| Crystal | Space group | Case | Method | Result | experiment |
|---|---|---|---|---|---|
| ordered Ta0.2Nb0.8N | P-6m2, No. 187 | uniaxially strained by +1% along [11-20] | r2SCAN meta-GGA | length of lattice vector a 2.950 Å; lattice constant c 14.38 Å; mass density 9.475 g/cc; avg. NN distance r_NN 2.224 Å; shortest bond length from Ta to its first coordination sphere 2.220 Å; maximum distance from Ta to its first-shell neighbors 2.232 Å | - |
| 3C-carborundum | - | - | DFT (PBE) | length of lattice vector a 4.379 Å; mass density 3.171 g/cc; avg. NN distance r_NN 1.896 Å; shortest bond length from Si to its first coordination sphere 1.896 Å; maximum distance from Si to its first-shell neighbors 1.896 Å | a = 4.358 Å (β), density 3.21 g/cm³ (3C) |
| MgSiO3 | Pbcn | -1.2% biaxial strain in the (001) plane | DFT-LDA | length of lattice vector a 9.098 Å; b-axis lattice constant 8.517 Å; lattice constant c 5.322 Å; mass density 3.234 g/cc; avg. NN distance r_NN 1.686 Å; shortest bond length from Si to its first coordination sphere 1.589 Å | MgSiO3 (Pbcn): a = 9.25, b = 8.74, c = 5.32 Å (diffraction, on the paper's own axes); unstrained MgSiO3 (protoenstatite, Pbcn): density 3.101 g/cm³ (298 K, X-ray diffraction) |
| Co2NiPt2CuAl6 | Pmm2, No. 25 | uniaxially strained by +1.6% along [001] | DFT (PBEsol) | length of lattice vector a 3.070 Å; b-axis lattice constant 4.062 Å; lattice constant c 12.33 Å; mass density 8.558 g/cc; avg. NN distance r_NN 2.510 Å; shortest bond length from Co to its first coordination sphere 2.456 Å | - |
| Co3Pd intermetallic | Imm2, No. 44 | under biaxial strain of -3.6% in the (010) plane | DFT (PBEsol) | length of lattice vector a 2.472 Å; b-axis lattice constant 8.383 Å; lattice constant c 4.241 Å; mass density 10.70 g/cc; avg. NN distance r_NN 2.448 Å; shortest bond length from Pd to its first coordination sphere 2.437 Å | - |
| Al2TaNbO8 | Cm | - | DFT (PBE) | length of lattice vector a 16.18 Å; b-axis lattice constant 3.614 Å; lattice constant c 5.033 Å; mass density 5.145 g/cc; avg. NN distance r_NN 1.846 Å; β (conventional cell) 90.05 degrees | - |
| palladium nickel silicide (PdNiSi2) | Pmn2_1, No. 31 | uniaxially strained by +1% along [001] | DFT-LDA | length of lattice vector a 3.355 Å; b-axis lattice constant 5.336 Å; lattice constant c 5.842 Å; mass density 7.027 g/cc; avg. NN distance r_NN 2.321 Å; shortest bond length from Si to its first coordination sphere 2.319 Å | - |
| ruthenium cobalt nickel silicide (RuCoNiSi6) | I4mm, No. 107 | - | DFT (PBEsol) | length of lattice vector a 3.790 Å; lattice constant c 16.84 Å; mass density 5.316 g/cc; avg. NN distance r_NN 2.326 Å; shortest bond length from Co to its first coordination sphere 2.293 Å; maximum distance from Co to its first-shell neighbors 2.322 Å | - |